orthorhombic perovskite LaCrO3, (001)-layered antiferromagnetic order by GGA-PBE => largest on-site spin moment 2.255 Bohr magnetons, E − E(FM start) -69.33 meV per Cr atom [measured: LaCrO3 (perovskite, Pnma): ordered moment = 2.8 μB (for Cr)]
Hf$_2$Sn$_3$O$_{10}$ (space group Cmmm) by r²SCAN => reciprocal of the direction-averaged inverse hole effective mass 1.726 m0
ZnMnSeTe (space group R-3m), spins ferromagnetic by WC => net magnetic moment μ 0.91 μB per atom
PdSe (space group F-43m) by GGA-PBEsol => formation energy per atom -0.06 eV per atom
Sc2Ti2O7 (space group Fd-3m) by r²SCAN => density 4.177 g/cm3, ⟨d$_{NN}$⟩ 1.987 angstrom, cell parameter a 9.818 angstrom, ⟨d⟩ from the Sc site to its 8 NNs 2.301 angstrom
corundum-type In2O3 (space group R-3c) by mBJ (remark: doubtful) => reciprocal of the direction-averaged inverse hole effective mass 2.093 m0
RuIr (space group P-6m2), on the lattice of LiIr by GGA-PBEsol => average v$_F$ 5.570 10⁵ m/s, direction-averaged Drude plasma frequency 8.818 eV, basal-plane Drude plasma energy ħω_p 8.696 eV, Drude ħω_p (c-axis component) 9.059 eV, ρ$_{0λ}$ averaged over transport directions 4.410 10⁻¹⁶ Ω m², (ρλ)_ab 4.859 10⁻¹⁶ Ω m²
NbMo3Se8 (space group Pmm2), +1.5% uniaxial strain along [001] by PBE+D3(BJ) => DOS within ~0.4 eV of E$_F$ 0.274 states/eV per atom, energy difference ΔE with respect to the unstrained lattice 2.125 meV atom⁻¹, uniaxial tensile stress (negative in compression) 2.405 GPa
LaZrBr2, sheet, +1.2% biaxial strain in its plane by PET-OMat-S (machine-learned potential) => energy difference ΔE with respect to the unstrained lattice 2.419 meV atom⁻¹, mean normal membrane stress (tension positive) 0.957 N/m
low cristobalite (SiO$_2$) by GGA-PBEsol => lowest zone-center optical phonon frequency (negative if imaginary) 45.22 cm-1, average electronic part of the relative permittivity 2.254, n$_∞$ (orientational average) 1.501, birefringence (n$_e$ − n$_o$) -0.004 [measured: electronic permittivity = 2.211 (in the basal plane), refractive index = 1.484 (low-cristobalite, at 589 nm, 298 K, synthetic, mean index, white light, immersion), size of the birefringence = 0.003 (β-cristobalite (low), at 589 nm)]
TiTaSi$_4$ (space group Amm2) by LAK (remark: doubtful: it includes the strain energy of another functional's geometry) => formation energy per atom -0.29 eV per atom
AlSc2N3 (space group C2/m), C2/m order with 50% unlike pairs by r²SCAN => cell parameter a 16.04 angstrom, length of lattice vector b 3.089 angstrom, lattice constant c 5.384 angstrom, density 4.190 g/cm3, ⟨d$_{NN}$⟩ 2.132 angstrom, cell angle beta (conventional cell) 109.2 °